Calculated properties

At the r2SCAN meta-GGA level, TiTaMoB6 (space group R3m) shows an E_form of -0.72 eV per atom.
At the VASP (PBEsol) level, N-doped GeO2 (10^15.5 cm⁻³) grown at 750 °C with an anion share of 1 shows an acceptor energy level of 0.883 eV.
At the HSE06+D3 level, BrClZr (space group P-3m1, #164) shows a calculated E_g (direct) of 2.01 eV, a crystallographic density D_x of 5.23 g/cc and a decomposition energy (negative if stable) of 10 meV/atom.
According to HSE06 hybrid DFT, BK3S3 (space group P2_1/c, #14) has a calculated E_g (direct) of 3.80 eV.
According to r2SCAN meta-GGA, Si: silicon with 1 Al, 1 Si and 1 H added, in charge state +2, structure c7b8d5 has an E − E_initial of -0.69 eV.
At the PBE+U level, Ag(100)|MgO|NiO at −1.4% strain shows a WF of 3.70 eV, an ordering energy of 68.5 meV, a film stress–thickness product of -2.65 N/m and a work of separation W_sep of 0.313 J m⁻².
At the DFT (PBE) level, BaInLa4N4 (space group Cmmm, #65) shows an E_form of -1.00 eV per atom.
According to PBE0, scandium orthoaluminate perovskite (space group Pnma, #62) has an average volume per atom of 9.2 Å3/atom. As measured, it has a volume of 9.30 Å³/atom (293 K, diffraction).
At the DFT code (PBE) level, the cation-first junction between AlSb and underlying Ge5Sn3 held at +0.3% strain (remark: positive if it keeps its carrier in the second material) shows a valence band discontinuity of 0.726 eV and a CBM offset of 1.21 eV.
According to PET-MAD, by classical dynamics at 300 K, SSnSr3 (space group Pnma, #62) (temperature: 1200) has a linear expansion coefficient α at 300 K from uMLIP molecular dynamics of 14.7 ppm/K.
According to VASP (PBEsol), ZnTe doped with lithium (10^17.35 cm⁻³) and sulfur (10^20.7 cm⁻³) at a growth temperature of 770 °C and an anion share of 1 (remark: in holes, at the solubility limit) has a doping limit in cm⁻³ (log10) of 20.22.
At the DFT code (r2SCAN) level, Na-doped SnS (10^19.95 cm⁻³) grown at 700 °C with an anion share of 1 (remark: in holes, at the solubility limit) shows a doping limit in cm⁻³ (log10) of 20.74.
According to HSE06 hybrid DFT, BeF6Pb (space group P2_1/c, #14) has a calculated energy band gap of 5.09 eV.
At the r2SCAN meta-GGA level, Sr2AlNbO6 (space group R-3m) shows a r2SCAN electronic dielectric constant of 4.35.
At the r2SCAN meta-GGA level, RbBi2F7 (space group Pmmn) (no spin) shows an E_form of -2.69 eV per atom.
At the DD-RSH-CAM with spin-orbit coupling level, Ga2I2O5Sr3 (space group I4/mmm, #139) shows a calculated energy band gap of 3.07 eV.
At the r2SCAN+rVV10 level, H4MgRh3 (space group Pm-3m, #221) shows an E_form of -0.20 eV per atom.
At the r2SCAN meta-GGA level, Al2O15Re2V2 (space group R32, #155) shows a crystallographic density D_x of 3.90 g/cc, a decomposition energy (negative if stable) of -4 meV/atom and a cohesive energy (E_coh) of 5.89 eV per atom.
According to r2SCAN meta-GGA, CoGa8Lu2 (space group P4/mmm, #123) has an average volume per atom of 16.9 Å3/atom.
At the a learned potential, on a structure that the potential relaxed and DFT didn't level, Fe2PrSi4Sr (space group Pm, #6) shows a V_MLIP (MLIP-relaxed geometry, not DFT-relaxed) of 17.62 Å3/atom, a MLIP formation energy (MLIP-relaxed structure, no DFT relaxation) of -0.460 eV per atom and a ML-potential decomposition energy (negative if stable, structure relaxed by the potential and not by DFT) of 83 meV/atom.
According to r2SCAN meta-GGA, LiBr·H2O (space group Amm2, #38) has a crystallographic density D_x of 2.33 g/cc and a cohesive energy (E_coh) of 3.38 eV per atom. Measurements on LiBr(H2O) (phase not stated) find a density of 2.51 g/cm³.
According to r2SCAN+rVV10, a (001)-oriented CuI3O2Y2 surface (space group P2_1/m, #11) (same facet, different termination) has an E_surf of 0.42 J m⁻².
At the r2SCAN meta-GGA level, O5SeY2 (space group P-1, #2) shows an average volume per atom of 15.5 Å3/atom.
At the DFT (PBE) level, a (211)-oriented PaTh3 surface (space group Pm-3m, #221) shows an E_surf of 1.33 J m⁻².